{"formula": "monoclinic aluminium niobate", "case": "uniaxial strain ∥ [010]: +0.75%", "xc": "DFT-r2SCAN", "theoretical bandgap energy [eV]": 4.02}
{"formula": "D019 Fe3Ge", "sg": "P63/mmc", "case": "spins up-up-down-down", "xc": "DFT-PBEsol", "net magnetization [μB/atom]": 0.00, "expt.": "Fe3Ge (P63/mmc): net moment 1.5 μB/atom (by magnetisation measurements)"}
{"formula": "enargite-type copper selenophosphate", "xc": "GW (G0W0 from r2SCAN)", "remark": "doubtful: the result may owe much to the strain of another method's geometry", "theoretical bandgap energy [eV]": 0.65, "expt.": "band gap 1.35 eV (optical band gap)"}
{"formula": "gallium(II) selenide", "sg": "Pnnm, no. 58", "xc": "MN12-SX", "theoretical lowest direct band-gap energy E_dir [eV]": 2.324, "median photon energy hν for optical transitions [eV]": 4.629, "expt.": "GaSe (phase not stated): smallest direct gap 2.13 eV (single crystal, 10 K, direct, at zone centre, n=1 exciton energy plus binding energy, excitonic reflection spectrum)"}
{"formula": "RbLaS2", "sg": "R-3m", "case": "on the lattice of RbLaSe2", "xc": "rMGGAC", "CBM effective mass [mₑ]": 0.79}
{"formula": "YWN3", "sg": "C2/c", "case": "at 5 GPa", "xc": "DFT-r2SCAN", "volume [Å3/atom]": 14.0}
{"formula": "Ta₂MoFe", "sg": "Fm3̄m, no. 225", "xc": "DFT-PBEsol", "lowest optical phonon frequency at Γ (imaginary shown as negative) [cm-1]": 159.2}
{"formula": "Co₄NiSi₅", "sg": "P4/m, no. 83", "xc": "SOGGA", "remark": "doubtful: it includes the strain energy of another functional's geometry", "ΔHf [eV per atom]": -0.60}
{"formula": "Mg3Pt4Al", "sg": "I4/mmm", "xc": "r2SCAN+SOC", "remark": "doubtful: it includes the strain energy of another functional's geometry", "ΔHf [eV per atom]": -0.94}
{"formula": "RbPrO₂", "sg": "R3̄m, no. 166", "xc": "DFT-r2SCAN", "net magnetization [μB/atom]": 0.50}
{"formula": "Pb2CdNSb", "sg": "P4/mmm", "xc": "DFT-PBEsol", "average DOS within approximately ±0.2 eV of the Fermi level [states/eV per atom]": 0.300}
{"formula": "Mg₂YTaO₆", "sg": "R3, no. 146", "xc": "MACE-MPA-0 (machine-learned potential)", "B0 [GPa]": 139}
{"formula": "V₃Se₂Te₄", "sg": "P3m1, no. 156", "case": "in the Mo₃Se₂Te₄ lattice", "xc": "DFT (LDA)", "remark": "doubtful: the smearing may have much effect on the result", "average DOS within approximately ±0.2 eV of the Fermi level [states/eV per atom]": 1.066, "spin polarization P close to the Fermi level [%]": -8.07, "highest spin moment of any atom [Bohr magnetons]": 0.589}
{"formula": "BaNbP₂O₈", "sg": "P3̄m1, no. 164", "case": "sheared by +3.38% between the [0001] and [11̄00] axes", "xc": "PBEsol+DMFT", "theoretical bandgap energy [eV]": 0.00}
{"formula": "Cs6TeSO8F2", "sg": "F-43m", "xc": "DD-r2SCANH", "theoretical bandgap energy [eV]": 6.77}
{"formula": "Pd3CoPtNi5", "sg": "Pm", "xc": "SevenNet-l3i5 (machine-learned potential)", "volume [Å3/atom]": 12.9}
{"formula": "RuCu₃Al₅", "sg": "I4̄m2, no. 119", "case": "uniaxial strain ∥ [100]: +1.2%", "xc": "DFT-r2SCAN", "average DOS within approximately ±0.2 eV of the Fermi level [states/eV per atom]": 0.449, "strain energy Es [meV/atom]": 0.902, "applied uniaxial stress (σ > 0 for tension) [GPa]": 1.653}
{"formula": "C₅RuSe₅", "sg": "C2/c, no. 15", "case": "4 GPa", "xc": "DFT-HSE06", "theoretical bandgap energy [eV]": 1.36}
{"formula": "C₈H₄N₂S₂", "sg": "P2₁/c, no. 14", "case": "2 GPa", "xc": "r2SCAN+rVV10", "volume [Å3/atom]": 10.2, "expt.": "C8H4N2S2 (P21/c) at ambient pressure: volume 11.69 Å³/atom (153 K, diffraction)"}
{"formula": "C₆H₉N₃S₂", "sg": "P2₁, no. 4", "xc": "r2SCAN+D3(BJ)", "volume [Å3/atom]": 11.3}
{"formula": "Sc₄AsS₄", "sg": "C2/m, no. 12", "xc": "HSEsol", "theoretical bandgap energy [eV]": 0.00}
{"formula": "CuAl3In2Se8", "sg": "P-4", "xc": "evGW0@r2SCAN", "theoretical bandgap energy [eV]": 1.44}
{"formula": "RbCoF3", "sg": "P-3m1", "xc": "DFT-r2SCAN", "net magnetization [μB/atom]": 0.40}
{"formula": "HfFeNiSi2", "sg": "Cccm", "xc": "DFT-r2SCAN", "ΔHf [eV per atom]": -0.62}
{"formula": "CaCdPH", "sg": "P6₃mc, no. 186", "case": "(0001) plane strained biaxially by +1%", "xc": "DFT-HSE06", "CBM effective mass [mₑ]": 0.45}
{"formula": "H₂MgF₄", "sg": "C2/m, no. 12", "xc": "rev-vdW-DF2", "mass density [g cm⁻³]": 2.650, "mean nearest-neighbour distance [Å]": 1.263, "lattice constant a [Å]": 9.920, "b-axis lattice constant [Å]": 4.079, "lattice parameter c [Å]": 3.321, "β (conventional cell) [°]": 107.4}
{"formula": "XeC₂O₄F₂", "sg": "C2/m, no. 12", "case": "1.5 GPa", "xc": "HSE06+D3(BJ)", "CBM effective mass [mₑ]": 2.02}
{"formula": "C13H12N2O2", "sg": "P-1", "xc": "PET-OMat-S+D3(BJ) (machine-learned potential)", "volume [Å3/atom]": 9.5, "expt.": "volume 10.06 Å³/atom (298 K, diffraction)"}
{"formula": "Ni₂AgIn₄", "sg": "R3̄m, no. 166", "xc": "DFT-HSE06", "average DOS within approximately ±0.2 eV of the Fermi level [states/eV per atom]": 0.360}
{"formula": "NiPt3O8", "sg": "P-3m1", "xc": "B3PW91", "theoretical bandgap energy [eV]": 2.29}
{"formula": "Sr₂WAgO₆", "sg": "C2/m, no. 12", "case": "uniaxial strain ∥ [001]: +1.2%", "xc": "DFT-PBEsol", "average DOS within approximately ±0.2 eV of the Fermi level [states/eV per atom]": 0.304, "strain energy Es [meV/atom]": 0.651, "applied uniaxial stress (σ > 0 for tension) [GPa]": 1.320}
{"formula": "ZnCu₂SiTe₃S", "sg": "Pc, no. 7", "xc": "TASK", "photon energy at which the absorption coefficient reaches 10 μm⁻¹ [eV]": 2.602, "optical reflectance for 589 nm light [%]": 26.73, "RI at 589 nm": 3.126, "extinction coefficient k at 589 nm": 0.209, "RI at 193 nm": 2.168, "extinction coefficient k at 193 nm": 2.091}